{"formula": "Na2FeI4 (sodium iron iodide)", "sg": "Amm2", "xc": "r2SCAN+U+rVV10", "average volume per atom [A^3/atom]": 33.9}
{"formula": "CoSiTe4", "sg": "P21", "xc": "r2SCAN+rVV10", "average volume per atom [A^3/atom]": 24.6}
{"formula": "PtC", "sg": "R-3m", "xc": "r2SCAN+rVV10", "average volume per atom [A^3/atom]": 10.7}
{"formula": "Ca2MnO3 (calcium manganese oxide)", "sg": "R3m", "xc": "r²SCAN", "average volume per atom [A^3/atom]": 13.7}
{"formula": "Ag2Zn2SiO5", "sg": "P2_1", "xc": "r²SCAN", "average volume per atom [A^3/atom]": 12.7}
{"formula": "W2RuC (tungsten ruthenium carbide)", "sg": "P-3m1", "xc": "r²SCAN", "average volume per atom [A^3/atom]": 12.6}
{"formula": "AgCrF7 (silver chromium fluoride)", "sg": "P2_1/c", "xc": "r2SCAN+U+rVV10", "average volume per atom [A^3/atom]": 13.4}
{"formula": "Li5AgHg3Sb4", "sg": "P-42m", "xc": "r2SCAN+rVV10", "average volume per atom [A^3/atom]": 22.1}
{"formula": "Cu2SnPS4F", "sg": "P2_1", "xc": "r2SCAN+rVV10", "average volume per atom [A^3/atom]": 18.6}
{"formula": "InSi (indium silicide)", "sg": "P-1", "xc": "r²SCAN", "average volume per atom [A^3/atom]": 23.2}
{"formula": "Ba2SrAl2N4 (barium strontium aluminum nitride)", "sg": "Pnma", "xc": "r²SCAN", "average volume per atom [A^3/atom]": 17.1}
{"formula": "K3P11 (potassium phosphide)", "sg": "Pbcn", "xc": "r2SCAN+rVV10", "average volume per atom [A^3/atom]": 26.5, "lab value": "volume = 26.83 Å³/atom (diffraction)"}
{"formula": "RhSeF", "sg": "P63mc", "xc": "r²SCAN", "average volume per atom [A^3/atom]": 17.2}
{"formula": "NaMgAlIrO6", "sg": "R3", "xc": "r2SCAN+rVV10", "average volume per atom [A^3/atom]": 10.5}
{"formula": "Mg2Si2As3P", "sg": "C2", "xc": "r²SCAN", "average volume per atom [A^3/atom]": 22.7}
{"formula": "intermetallic HfZrWAu", "sg": "P4/nmm", "xc": "r²SCAN", "average volume per atom [A^3/atom]": 19.1}